DFT results

In experiments on PbHfO3 (perovskite, Pbam), the band gap is 3.4 eV (optical measurement).
Q: What does r²SCAN give for PbHfO3 [P21/m]?
A: The calculated E$_g$^dir is 3.173 eV.

Q: What does HSE06 give for GaAlAs2 [P3m1] (+1% biaxial strain in the (0001) plane)?
A: The calculated E$_g$^dir is 1.458 eV.

Task: estimate the DD-RSH-CAM result for thortveitite (O$_7$Sc$_2$Si$_2$) ((100) biaxial strain, ε$_∥$ = +3%, ε$_⊥$ = 0).
Answer: calculated E$_g$^dir 8.585 eV

Task: estimate the AM05 result for monoclinic GeO$_8$Pb$_2$Si [C2/m] (using the Sn$_2$GeSiO$_8$ cell parameters) (remark: doubtful: a control may not isolate what it is meant to, or may not be quite as described).
Answer: calculated E$_g$^dir 1.227 eV

Q: What does SCAN give for tetragonal HgTe$_5$Zn$_4$ [I$\bar{4}$m2]?
A: The calculated E$_g$^dir is 0.807 eV.

Q: What does r²SCAN+rVV10+SOC give for rhombohedral Al$_2$GaInN$_4$ [R3m]?
A: The calculated E$_g$^dir is 1.424 eV.

Experiment gives O6V2Zn (C2/m) a smallest direct gap of 2.6 eV (powder, diffuse reflectance).
Q: What does optB86b-vdW give for monoclinic O$_6$V$_2$Zn [C2] (remark: doubtful: a label or description may not fit the structure that was computed)?
A: The calculated E$_g$^dir is 2.623 eV.

Q: What does vdW-DF-cx give for rhombohedral BeCd$_3$S$_2$Se$_2$ [R3m] (using the BeZn$_3$S$_2$Se$_2$ cell parameters)?
A: The calculated E$_g$^dir is 1.345 eV.

Q: What does HSE06 give for orthorhombic BaBrSe [Immm] (using the BaSBr cell parameters)?
A: The calculated E$_g$^dir is 2.845 eV.

Task: estimate the LDA result for orthorhombic AlGa$_4$P$_4$Sb [Imm2] ((001) biaxial strain, ε$_∥$ = -3%, ε$_⊥$ = 0).
Answer: calculated E$_g$^dir 0.549 eV

Q: What does r²SCANh give for tetragonal C$_2$SiTi [P$\bar{4}$m2] (P = 1.5 GPa)?
A: The calculated E$_g$^dir is 1.501 eV.

Task: estimate the PBEsol result for monoclinic CaLa$_2$O$_6$Ti [C2/m].
Answer: calculated E$_g$^dir 3.279 eV

Task: estimate the TM result for monoclinic CaGe$_2$O$_5$.
Answer: calculated E$_g$^dir 3.012 eV

Q: What does HSE06+D3(BJ) give for rhombohedral STeW [R3m] (-1.5% equibiaxial strain in (0001))?
A: The calculated E$_g$^dir is 2.024 eV.

In experiments on unstrained GeP2Zn (chalcopyrite, I-42d), the smallest direct gap is 2.37 eV (300 K, A transition, pseudodirect material).
Task: estimate the rSCAN result for chalcopyrite-type GeP$_2$Zn (-0.5% equibiaxial strain in (110)).
Answer: calculated E$_g$^dir 1.582 eV

Q: What does HISS give for trigonal Cd$_3$Mg$_3$S$_4$Te$_2$ [P3m1] (using the Mg$_3$Zn$_3$S$_4$Te$_2$ cell parameters)?
A: The calculated E$_g$^dir is 1.782 eV.

Task: estimate the HSE06 result for InGa3P2As2 [Pm].
Answer: calculated E$_g$^dir 1.114 eV

Q: What does GW (G0W0@HSE06) give for trigonal BiCsF$_6$Zn [P312] (-1% equibiaxial strain in (10$\bar{1}$0))?
A: The calculated E$_g$^dir is 8.171 eV.

Experimentally, Ga2S3 (Cc) at ambient pressure has a band gap of 3.2 eV.
Task: estimate the MN12-SX result for monoclinic Ga$_2$S$_3$ [Cc] (P = 8 GPa).
Answer: calculated E$_g$^dir 3.426 eV

Task: estimate the HSE06 result for tetragonal Ga$_2$STe$_2$ [I4$_1$md].
Answer: calculated E$_g$^dir 1.759 eV

In experiments on Al2Se3 (wurtzite, P63mc), the band gap is 3.1 eV (298 K).
Task: estimate the r²SCAN+rVV10 result for trigonal Al$_2$Se$_3$ [P3m1].
Answer: calculated E$_g$^dir 2.255 eV

Q: What does HSE06 give for InAl2P3 [P3m1] (at 2 GPa)?
A: The calculated E$_g$^dir is 2.908 eV.

Task: estimate the HSE06 result for AlAsO4 [Cmmm].
Answer: calculated E$_g$^dir 3.577 eV

Task: estimate the HSE06 result for Rb2SeBr4 [I4/mmm] (+1% biaxial strain in the (110) plane).
Answer: calculated E$_g$^dir 2.970 eV

Q: What does DSH give for monoclinic As$_3$Be$_2$PSn$_2$ [C2] ((001) biaxial strain, ε$_∥$ = +3%, ε$_⊥$ = 0)?
A: The calculated E$_g$^dir is 1.560 eV.

Q: What does HISS give for monoclinic GePbS$_6$Se$_2$Zr$_2$ [Cm]?
A: The calculated E$_g$^dir is 1.557 eV.

Q: What does r²SCAN give for rhombohedral AgCNS [R3m]?
A: The calculated E$_g$^dir is 3.007 eV.

Task: estimate the GLLB-SC result for tetragonal MgS$_2$SeZn$_2$ [I$\bar{4}$m2].
Answer: calculated E$_g$^dir 3.522 eV

Q: What does HSE06 give for beta-Al2TiO5 [Cmcm] (-1.2% uniaxial strain along [010])?
A: The calculated E$_g$^dir is 5.010 eV.

Q: What does LDA (VWN) give for monoclinic N$_4$Ti$_3$ [C2/m]?
A: The calculated E$_g$^dir is 0.394 eV.

Task: estimate the HSE06+D3(BJ) result for trigonal Hf$_2$SSe$_7$Ti$_2$ [P3m1] (+1% equibiaxial strain in (0001)).
Answer: calculated E$_g$^dir 0.614 eV, strain energy 2.123 meV per atom and average in-plane stress (σ$_{xx}$ + σ$_{yy}$)/2 (tensile > 0) 1.556 GPa

Q: What does PBEsol give for orthorhombic AlLuO$_3$ [Imma]?
A: The calculated E$_g$^dir is 4.505 eV.